Calculated properties

[WC] Ta2NbMoP4 [Pmm2, orthorhombic] (remark: doubtful: it includes the strain energy of another functional's geometry): formation energy per atom = -0.95 eV per atom
[r2SCAN+D3(BJ)] Ca6HfS8 [Fm-3m, cubic]: formation energy per atom = -2.44 eV per atom
[MACE-MPA-0+D3(BJ) (machine-learned potential)] SrCuBi [P63/mmc, hexagonal]: formation energy per atom = -0.52 eV per atom
[HSE06] Nb3Pb [Cmcm, orthorhombic]: formation energy per atom = 0.04 eV per atom [expt.: Nb3Pb (Pm-3n): formation enthalpy = -41.6 kJ/mol, or -0.1078 eV/atom (high-temperature direct synthesis calorimetry)]
[r2SCAN+D3(BJ)] InGaO3 [Cmc21, orthorhombic]: formation energy per atom = -1.92 eV per atom
[SCAN] In4GeBi2S [I-42m, tetragonal] (remark: doubtful: it includes the strain energy of another functional's geometry): formation energy per atom = -0.16 eV per atom
[HSE06] YNi3Au2 [P6/mmm, hexagonal]: formation energy per atom = -0.27 eV per atom
[HSE06] BaAuSi [P-6m2]: formation energy per atom = -0.57 eV per atom
[HSE06] AlB2P2Sb [P3m1, trigonal] (remark: doubtful: it includes the strain energy of another functional's geometry): formation energy per atom = -0.06 eV per atom
[HSE06] InGaTe2 [Cm]: formation energy per atom = -0.35 eV per atom
[PBEsol] Pt8PdAu3 [C2/m]: formation energy per atom = 0.03 eV per atom
[r2SCAN] BaSrAl4O8 [P-31m]: formation energy per atom = -3.33 eV per atom
[HSE06] RuGe2 [C2/m]: formation energy per atom = -0.37 eV per atom
[optB88-vdW] ordered Cs0.5Na0.5H [R3m, rhombohedral]: formation energy per atom = -0.19 eV per atom
[WC] TaTi2C3 [P-6m2, hexagonal] (remark: doubtful: it includes the strain energy of another functional's geometry): formation energy per atom = -0.28 eV per atom
[r2SCAN+rVV10] TaNiCo2Cu2 [Imm2, orthorhombic]: formation energy per atom = 0.06 eV per atom
[N12] LaYTa2O8 [P2] (remark: doubtful: it includes the strain energy of another functional's geometry): formation energy per atom = -3.22 eV per atom
[optB88-vdW] CaCu2SiSe4 [I-42m, tetragonal] (remark: doubtful: it includes the strain energy of another functional's geometry): formation energy per atom = -0.69 eV per atom
[HSE06] NiCuGaAl [F-43m, cubic] (remark: doubtful: it includes the strain energy of another functional's geometry): formation energy per atom = -0.37 eV per atom
[r2SCAN+SOC] Pb2Sn2MgTe5 [R3m, rhombohedral]: formation energy per atom = -0.45 eV per atom
[PET-OMat-S (machine-learned potential)] Nb4W [R-3m, rhombohedral]: formation energy per atom = -0.01 eV per atom
[r2SCAN+D3(BJ)-ATM] ordered Cd0.6Zn0.4S0.6Se0.4 [R3m, rhombohedral] (remark: doubtful: it includes the strain energy of another functional's geometry): formation energy per atom = -0.85 eV per atom
[PBEsol] ordered EuPd2As0.5P1.5 [Amm2, orthorhombic]: formation energy per atom = -0.96 eV per atom
[PBEsol] BaCaCdTe3 [Cmcm, orthorhombic]: formation energy per atom = -1.27 eV per atom